First-principles data

* Na2PtH4 in I4/mmm: r2SCAN meta-GGA pressure derivative of the band gap 0.7 meV/GPa, theoretical ∂E$_g$/∂(ln V) -0.02 eV, theoretical direct band gap deformation potential ∂E$_g$,dir/∂ln V -0.22 eV, bulk modulus 25.5 GPa
* BaSi2-type SrGe$_2$: r2SCAN meta-GGA pressure derivative of the band gap -80.7 meV/GPa, theoretical ∂E$_g$/∂(ln V) 2.91 eV, theoretical direct band gap deformation potential ∂E$_g$,dir/∂ln V 2.26 eV, bulk modulus 36.0 GPa
* Rb$_2$NiAuO$_4$ (rubidium nickel gold oxide) in Cm: r²SCAN+U pressure derivative of the band gap -16.3 meV/GPa, theoretical ∂E$_g$/∂(ln V) 0.38 eV, theoretical direct band gap deformation potential ∂E$_g$,dir/∂ln V 0.32 eV, logarithmic volume derivative of the magnetic moment 0.11, bulk modulus 23.3 GPa
* Gd2OS2 in P21/c: r2SCAN meta-GGA pressure derivative of the band gap -9.1 meV/GPa, theoretical ∂E$_g$/∂(ln V) 0.84 eV, theoretical direct band gap deformation potential ∂E$_g$,dir/∂ln V 0.77 eV, logarithmic volume derivative of the magnetic moment 0.01, bulk modulus 91.8 GPa
* Ba$_2$Ca$_2$BiSbS in I4mm: r²SCAN+rVV10 pressure derivative of the band gap -48.2 meV/GPa, theoretical ∂E$_g$/∂(ln V) 1.82 eV, theoretical direct band gap deformation potential ∂E$_g$,dir/∂ln V 1.82 eV, bulk modulus 37.7 GPa
* ZnPtF$_5$ (zinc platinum fluoride) in C2/c: r2SCAN meta-GGA pressure derivative of the band gap -27.1 meV/GPa, theoretical ∂E$_g$/∂(ln V) 0.51 eV, theoretical direct band gap deformation potential ∂E$_g$,dir/∂ln V 0.55 eV, logarithmic volume derivative of the magnetic moment 0.37, bulk modulus 19.0 GPa
* C12H8Cl2MnN4 in P21/c: r²SCAN+rVV10 pressure derivative of the band gap -162 meV/GPa, theoretical ∂E$_g$/∂(ln V) 2.67 eV, theoretical direct band gap deformation potential ∂E$_g$,dir/∂ln V 2.66 eV, logarithmic volume derivative of the magnetic moment 0.03, bulk modulus 16.4 GPa
* C$_{10}$H$_{16}$O$_{10}$Zn in P$\bar{1}$: r²SCAN+rVV10 pressure derivative of the band gap -56.7 meV/GPa, theoretical ∂E$_g$/∂(ln V) 1.05 eV, theoretical direct band gap deformation potential ∂E$_g$,dir/∂ln V 1.95 eV, bulk modulus 18.5 GPa
* BiScWO$_6$ (bismuth scandium tungsten oxide) in P$\bar{3}$1c: r2SCAN meta-GGA pressure derivative of the band gap -35.9 meV/GPa, theoretical ∂E$_g$/∂(ln V) 4.84 eV, theoretical direct band gap deformation potential ∂E$_g$,dir/∂ln V 3.96 eV, bulk modulus 135 GPa
* MgIn$_2$Se$_2$S$_2$ in R$\bar{3}$m: r²SCAN+rVV10 pressure derivative of the band gap 49.1 meV/GPa, theoretical ∂E$_g$/∂(ln V) -1.64 eV, theoretical direct band gap deformation potential ∂E$_g$,dir/∂ln V -1.60 eV, bulk modulus 33.4 GPa
* LaB5O9 in P21/c: r2SCAN meta-GGA pressure derivative of the band gap 72.0 meV/GPa, theoretical ∂E$_g$/∂(ln V) -6.77 eV, theoretical direct band gap deformation potential ∂E$_g$,dir/∂ln V -7.01 eV, bulk modulus 94.1 GPa
* C$_{12}$H$_6$O$_2$Br$_4$ in C2: r²SCAN+rVV10 pressure derivative of the band gap -142 meV/GPa, theoretical ∂E$_g$/∂(ln V) 1.96 eV, theoretical direct band gap deformation potential ∂E$_g$,dir/∂ln V 0.92 eV, bulk modulus 13.8 GPa
* ordered ZnSe$_{0.25}$S$_{0.75}$ in P$\bar{4}$3m: r2SCAN meta-GGA pressure derivative of the band gap 53.4 meV/GPa, theoretical ∂E$_g$/∂(ln V) -4.00 eV, theoretical direct band gap deformation potential ∂E$_g$,dir/∂ln V -4.00 eV, bulk modulus 74.8 GPa
* rhombohedral GaF$_3$: r2SCAN meta-GGA pressure derivative of the band gap 96.3 meV/GPa, theoretical ∂E$_g$/∂(ln V) -3.63 eV, theoretical direct band gap deformation potential ∂E$_g$,dir/∂ln V -4.26 eV, bulk modulus 37.7 GPa; vs measured: bulk modulus 28 GPa (powder, angle-dispersive X-ray diffraction up to 10 GPa)
* LaCrS$_3$ (lanthanum chromium sulfide) in Pnma: r2SCAN meta-GGA pressure derivative of the band gap -14.6 meV/GPa, theoretical ∂E$_g$/∂(ln V) 1.31 eV, theoretical direct band gap deformation potential ∂E$_g$,dir/∂ln V 1.31 eV, logarithmic volume derivative of the magnetic moment 0.31, bulk modulus 89.4 GPa
* C2S2Cl4 in P21/c: r²SCAN+rVV10 pressure derivative of the band gap -53.5 meV/GPa, theoretical ∂E$_g$/∂(ln V) 0.60 eV, theoretical direct band gap deformation potential ∂E$_g$,dir/∂ln V 0.84 eV, bulk modulus 11.2 GPa